Computed values

We ran PBE+D3(BJ) on a two-dimensional structure of Hf2ZrTiS8 (space group P2/m) (1 layer thick) and found that its formation energy is -1.5 eV per atom.
When a Cl substitutional on O (site 4 of 6) in CdZn5O6 (space group P3m1) (sublattice concentration 1/18) is calculated with GGA-PBE (remark: doubtful), the substitution energy is 1.7 eV.
When Ta3As2P (space group Imm2) is calculated with MACE-MPA-0 (machine-learned potential), the volume is 17 Å³ per atom.
When a two-dimensional structure of boron nitride (BN) (space group P-6m2) (2 layers thick) is calculated with r²SCAN (remark: doubtful), the electron affinity is 1.0 eV. In the lab, BN (cubic, F-43m) shows an electron affinity of -0.3 eV.
We ran AM05 on Co3NiFe8 (space group Pm-3m) and found that its density of states within about 0.4 eV of the Fermi level is 0.916 states/eV per atom, its spin polarisation near the Fermi level is -54.59 % and its largest spin moment on one atom is 2.674 μB.
We ran GGA-PBEsol on the (11-20) surface of MgZnO2 (space group P3m1) (6.5 Å film) and found that its calculated smallest direct gap is 2.220 eV. When MgZnO2 (alloy, P63mc) is measured, the band gap is 4.5 eV (film).
We ran PBE+D3(BJ) on a two-dimensional structure of WMoS4 (space group Pm) (2 layers thick) and found that its cleavage energy is 0.6 J/m².
When Cd4SeS3 (space group P-43m) is calculated with Stillinger-Weber (force field), the shear modulus (Hill average) is 38.66 GPa, the Young's modulus (Hill average) is 95.21 GPa, the energy of mixing from CdSe and CdS in the F-43m structure is 4.061 meV/atom, the Poisson's ratio (Hill average) is 0.232, the longitudinal speed of sound in a polycrystal is 4.666 km/s and the transverse speed of sound in a polycrystal is 2.758 km/s.
When SrMnCoAs2 (space group I-4m2) is calculated with GGA-PBEsol, the density of states within about 0.4 eV of the Fermi level is 0.736 states/eV per atom, the spin polarisation near the Fermi level is -23.38 % and the largest spin moment on one atom is 1.335 μB.
When a (100) slab of silica (SiO2) (space group Pna21) (5.1 Å thick) is calculated with GGA-PBE, the surface energy is 0.7 J/m². As measured, SiO2 (phase not stated) has a mean surface energy of 0.287 J/m² (surface free energy in vacuo).
We ran PBE+D3(BJ) on the (11-20) surface of HgZnSe2 (space group P3m1) (4.2 Å film) and found that its electron affinity is 3.9 eV.
When KBi2 (space group I41/amd) (under +3.6% of biaxial strain in the (001) plane) is calculated with GGA-PBEsol (remark: doubtful: the k-mesh, or the interpolation on it, may be too coarse), the lattice constant c is 9.001 Å.
We ran MACE-MPA-0 (machine-learned potential) on Pb3ZrHfSnO9 (space group Cm) and found that its formation energy is -2.3 eV per atom.
We ran LDA on a sheet of BiSbSe2Te (space group R3m) (1 layer) (remark: doubtful) and found that its electron affinity is 5.2 eV.
When a (010) slab of tantalum pentoxide (Ta2O5) (space group Cmmm) (6.5 Å thick) is calculated with GLLB-SC, the calculated band gap is 4.0 eV. Experiment gives bulk Ta2O5 (phase not stated) a band gap of 3.9 eV.
We ran r²SCAN on a neutral Hg-site vacancy in CdHgS2 (space group P-4m2) (calculated in a cell of 32 atoms) and found that its calculated widest gap near the Fermi level is 0.884 eV and its calculated gap between filled and empty levels is 0.000 eV.
We ran r²SCAN on a (11-20) slab of Ge2SiC (space group P3m1) (3.5 Å thick) and found that its ionization energy is 5.0 eV.
We ran PBE+D3(BJ) on CdZn3S2Te2 (space group Cmm2) and found that its formation energy is -0.6 eV per atom.
When a neutral Ir-site vacancy in IrPt3Si4 (space group Pm) (32-atom simulation cell, with respect to the elemental phases) is calculated with PET-MAD-S 1.6 (machine-learned potential), the formation energy is 2.2 eV.
We ran GGA-PBEsol on a (10-10) film of Ta2C (about 8 Å thick, with W for the outermost Ta) and found that its density of states within about 0.2 eV of the Fermi level is 0.640 states/eV per atom.
We ran GGA-PBEsol on neutral Si on the Ge site in WGeSi (space group I4mm) (calculated in a cell of 27 atoms) and found that its density of states within about 0.4 eV of the Fermi level is 0.194 states/eV per atom.
We ran vdW-DF-cx on a two-dimensional structure of CrSeTe (space group P3m1) (3 layers thick) and found that its density of states within about 0.2 eV of the Fermi level is 0.516 states/eV per atom, its spin polarisation near the Fermi level is 61.13 % and its largest spin moment on one atom is 2.614 μB.
When a (001) film of Ru (about 10 Å thick, with Co for the outermost Ru) is calculated with GGA-PBEsol, the density of states within about 0.2 eV of the Fermi level is 1.705 states/eV per atom, the spin polarisation near the Fermi level is -20.64 % and the largest spin moment on one atom is 1.442 μB.
We ran SevenNet-l3i5 (machine-learned potential) on a (001) slab of tetragonal tungsten disilicide (11.7 Å thick) and found that its surface energy is 1.8 J/m².
When HfSn3S7Se (space group P3m1) is calculated with HSE06@PBE, the calculated widest gap near the Fermi level is 1.399 eV and the calculated gap between filled and empty levels is 1.399 eV.
We ran HSE on Ca6MnN5 (space group P63/mcm) and found that its calculated widest gap near the Fermi level is 2.179 eV, its calculated gap between filled and empty levels is 2.179 eV and its largest spin moment on one atom is 2.023 μB.
When a (11-20) slab of wurtzite mercury sulfide (10.4 Å thick) is calculated with GGA-PBE (remark: doubtful: it includes the strain energy of another functional's geometry), the surface energy is 0.1 J/m².
When a (100) slab of SnSiO4 (space group I-4) (8.0 Å thick) is calculated with LDA, the calculated smallest direct gap is 2.837 eV.
We ran WC on Ge substituting for Sn in A15 Zr3Sn (space group Pm-3n) (25% Ge) and found that its density of states within about 0.4 eV of the Fermi level is 1.239 states/eV per atom.
We ran r²SCAN+D3(BJ) on a Te substitutional on Se (site 1 of 2) in tungsten sulfoselenide (WSeS) (space group C2/m) (sublattice concentration 1/8) and found that its lattice constant a is 26.45 Å, its lattice constant b is 3.244 Å, its lattice constant c is 5.601 Å, its mean distance from the doped site to its 3 nearest neighbours is 2.706 Å and its change in volume per atom is 1.861 %.
We ran PBE+D3(BJ) on a two-dimensional structure of Hf4Se3S5 (space group Cm) (3 layers thick) and found that its mean distance to the nearest neighbour is 2.568 Å, its height between the outermost atoms is 15.12 Å and its mean spacing of the layers is 5.937 Å.
When Ba2SrP2O8 (space group R-3m) is calculated with PBE0, the calculated widest gap near the Fermi level is 8.063 eV and the calculated gap between filled and empty levels is 8.063 eV.